DFT results

[r²SCAN+rVV10] AlScCa3Sb4 [#62]: volume = 28.6 Å³ per atom
[DFT-r2SCAN] ZrMoGa3 [P-1]: volume = 16.7 Å³ per atom
[r²SCAN+D4] WCu2S7 [#8]: volume = 23.2 Å³ per atom
[DFT-r2SCAN] FeNbHf2 [#166]: volume = 18.5 Å³ per atom
[r²SCAN+U] MnTiO3F [Cc]: volume = 10.7 Å³ per atom
[DFT-r2SCAN] Sc7Si3 [#149]: volume = 20.9 Å³ per atom
[DFT-r2SCAN] AlScCu2O4 [#12]: volume = 11.2 Å³ per atom
[DFT-r2SCAN] NiRb2Se3 [#63]: volume = 30.1 Å³ per atom
[r²SCAN+U] Mo2AlFeNa2O10 [#1]: volume = 13.2 Å³ per atom
[r²SCAN+rVV10] Ta2MnCo3 [P63/mmc]: volume = 12.8 Å³ per atom
[r²SCAN+U] orthorhombic vanadium(III) phosphate [#63]: volume = 10.8 Å³ per atom [experimental value: volume 10.65 Å³/atom (diffraction)]
[DFT-r2SCAN] GaMn2NbC2 [#194]: volume = 11.4 Å³ per atom
[DFT-r2SCAN] AlAgSr [#12]: volume = 25.3 Å³ per atom
[r²SCAN+rVV10] Cd4Hg3Te6I2 [#8]: volume = 35.5 Å³ per atom
[r²SCAN+U] Mn2SiO5 [#2]: volume = 10.3 Å³ per atom
[r²SCAN+rVV10] Al2CuSiTe6 [#10], no spin: volume = 30.3 Å³ per atom
[r²SCAN+rVV10] B2As [#12]: volume = 12.7 Å³ per atom
[DFT-r2SCAN] Ba3YInSb4 [Pna21]: volume = 39.1 Å³ per atom
[DFT-r2SCAN] Ba2Si(BF4)2F6 [P-1]: volume = 12.7 Å³ per atom
[DFT-r2SCAN] MnZnCuCaSe4 [#8]: volume = 23.1 Å³ per atom
[DFT-r2SCAN] Sc2InN2 [P4/nmm]: volume = 14.4 Å³ per atom
[DFT-r2SCAN] Ga2Ge [#64]: volume = 19.9 Å³ per atom
[DFT-r2SCAN] Ca2BiCl [P63/mmc]: volume = 31.1 Å³ per atom
[DFT-r2SCAN] HfInAuF6 [#2]: volume = 14.4 Å³ per atom